When GaS (space group P63mc) is calculated with PBE+D3(BJ), the ΔEf is -0.7 eV atom⁻¹. In experiments on GaS (P63/mmc), the formation enthalpy is -209.3 kJ/mol (298 K).
When MgZnO2 (space group C2/m) (uniaxial [100] strain of -2.4%) is calculated with rigid-ion Morse (force field), the mean atomic volume is 9 Å^3/atom.
We ran GGA-PBEsol on HfZrTi2S8 (space group Pm) and found that its mean atomic volume is 18 Å^3/atom.
We ran GGA-PBE on MgZn3O4 (space group Pm) (strained +3% in shear between [100] and [001]) and found that its electron band mass is 0.21 m₀.
We ran GGA-PBEsol on Ge2N2O (space group Cmc21) and found that its mass per unit volume is 4.500 g/cm³, its a-axis length is 9.375 Å, its b-axis length is 5.795 Å and its c is 5.142 Å. In the lab, it shows a = 9.312, b = 5.755, c = 5.105 Å (diffraction, on the paper's own axes).
When NbWCo6 (space group P-6m2) is calculated with r²SCAN (remark: doubtful: it includes the strain energy of another functional's geometry), the ΔEf is 0.0 eV atom⁻¹.
When strontium cerate (space group P3m1) (+0.8% (0001) biaxial strain) is calculated with PBE+D3, the mean atomic volume is 16 Å^3/atom.
When Na2TaNbO6 (space group P4/mmm) (-4.5% uniaxial strain along [100]) is calculated with GGA-PBEsol, the c is 7.944 Å, the mass per unit volume is 5.808 g/cm³, the nearest-neighbor distance averaged over all atoms is 2.092 Å, the shortest bond length from Nb to its first coordination sphere is 1.884 Å, the maximum distance from Nb to its first-shell neighbors is 1.986 Å and the average transverse strain is 0.659 %.
When tetragonal lead titanate (space group P4mm) (+2.4% (001) biaxial strain) is calculated with LDA, the strain energy per atom is 12.39 meV per atom and the mean in-plane normal stress in the tension-positive convention is 7.014 GPa.
We ran r²SCAN on BaCaHf2O6 (space group Imm2) (remark: doubtful: it includes the strain energy of another functional's geometry) and found that its ΔEf is -3.7 eV atom⁻¹.
We ran MACE-MPA-0 (machine-learned potential) on InScO3 (space group P63/mmc) and found that its modulus of rigidity (Hill average) is 55.64 GPa, its Hill Young's modulus EH is 147.6 GPa, its stiffness matrix element C11 is 229.2 GPa, its stiffness matrix element C12 is 144.8 GPa, its stiffness matrix element C13 is 81.33 GPa and its stiffness matrix element C33 is 212.8 GPa.
When TaWMo2Ge4Si4 (space group Imm2) (pressurized to 20 GPa) is calculated with GGA-PBEsol, the electronic density of states near the Fermi level (within about 0.4 eV) is 0.264 states/eV per atom.